DFT results

KSb2Se4 (P-1) was studied in r²SCAN+rVV10, where its hole mass (at 20° from a) equals 0.59 m_e, its hole mass (at 19° from the normal to the ac plane) equals 1.0 m_e and its hole mass (at 4° from c) equals 1.7 m_e.

rhombohedral IrTe6Br3 (R-3c) was studied in r²SCAN+rVV10, where its hole mass (in the ab plane) equals 0.97 m_e and its hole mass (along c) equals 1.2 m_e.

triclinic Sr4Cr3O9 (P1) was studied in r²SCAN+U, where its hole mass (at 28° from [1−10]) equals 16 m_e and its hole mass (at 2° from c) equals 19 m_e.

trigonal GdHoCu2O4 (P-3m1) was studied in DFT-r2SCAN, where its hole mass (in the ab plane) equals 2.9 m_e and its hole mass (along c) equals 11 m_e.

Within r²SCAN+rVV10, monoclinic K3PaGe2Se6 (C2/m) is found to have a hole mass (along a) of 0.72 m_e and a hole mass (along b) of 0.75 m_e.

monoclinic CsTl2TiBr6 (C2/m) was studied in r²SCAN+U+rVV10, where its hole mass (along a) equals 3.0 m_e and its hole mass (along b) equals 6.2 m_e.

Within r²SCAN+rVV10, CdAs2 (I4122) is found to have a hole mass (in the ab plane) of 0.63 m_e and a hole mass (along c) of 0.27 m_e. In the lab, it shows a hole mass of 0.346 m_e (in the basal plane, cyclotron resonance) and a hole mass of 0.094 m_e (along c, cyclotron resonance).

Within r²SCAN+rVV10, orthorhombic Ca3Sn2S7 (Ima2) is found to have a hole mass (along a) of 1.9 m_e, a hole mass (along b) of 4.2 m_e and a hole mass (along c) of 5.3 m_e.

monoclinic Tl2Ge3Br8 (C2/m) was studied in r²SCAN+rVV10, where its hole mass (at 25° from the normal to the ab plane) equals 0.30 m_e, its hole mass (at 4° from [10−1]) equals 2.0 m_e and its hole mass (along b) equals 2.1 m_e.

Within DFT-r2SCAN, NdZnSbO (P4/nmm) is found to have a hole mass (in the ab plane) of 0.24 m_e and a hole mass (along c) of 2.0 m_e.

Within DFT-r2SCAN, orthorhombic Li2CaRhF8 (Cmmm) is found to have a hole mass (along b) of 12 m_e and a hole mass (along a) of 30 m_e.

Rb2GeTe3O12 (R-3m) was studied in DFT-r2SCAN, where its hole mass (in the ab plane) equals 4.1 m_e and its hole mass (along c) equals 2.2 m_e.